{"compound": "SiC", "space_group": "Cm", "system": "at 3 GPa", "method": "r²SCAN", "electronic density of states near the Fermi level (within about 0.2 eV) [states/eV per atom]": 0.147}
{"compound": "MgCdTe2", "space_group": "Pmn21", "method": "BLYP", "calculated minimum direct band gap [eV]": 1.136}
{"compound": "Cd1 Mn1 P1", "space_group": "P4/nmm", "method": "HSE", "magnetic moment per atom [μ_B/atom]": 1.4}
{"compound": "Ag1 Hf1 Zr4", "space_group": "P4/mmm", "method": "LDA (VWN)", "electronic density of states near the Fermi level (within about 0.2 eV) [states/eV per atom]": 1.143}
{"compound": "As4 S1 Se1 Te4", "space_group": "P2/m", "method": "r2SCAN+D3(BJ)", "remark": "doubtful", "hole effective mass (harmonic mean over directions) [m0]": 0.293}
{"compound": "Ba4 Se8 Si1 Sn1", "space_group": "Pm", "method": "r²SCAN", "formation energy per atom [eV atom⁻¹]": -1.7}
{"compound": "Zr2S2SeTe", "space_group": "P3m1", "method": "rVV10", "average volume per atom [Å^3/atom]": 26}
{"compound": "Zr3TaC", "space_group": "Pm-3m", "method": "LDA+SOC", "formation energy per atom [eV atom⁻¹]": -0.2}
{"compound": "Sb2S2Se", "space_group": "R-3m", "method": "rev-vdW-DF2", "single-crystal elastic constant C13 [GPa]": 20.85, "single-crystal elastic constant C33 [GPa]": 39.38, "single-crystal elastic constant C44 [GPa]": 24.34, "νH": 0.237}
{"compound": "BeO", "space_group": "Pm-3n", "system": "at 5 GPa", "method": "PET-OMat-S (machine-learned potential)", "average volume per atom [Å^3/atom]": 8, "experiment": "BeO (P63mc) at ambient pressure: volume 6.90 Å³/atom (diffraction)"}
{"compound": "NbMo2C2", "space_group": "R-3m", "method": "r²SCAN", "electronic density of states near the Fermi level (within about 0.2 eV) [states/eV per atom]": 0.496}
{"compound": "TaPt2SeS4Te", "space_group": "Cm", "method": "rVV10", "K0 [GPa]": 45}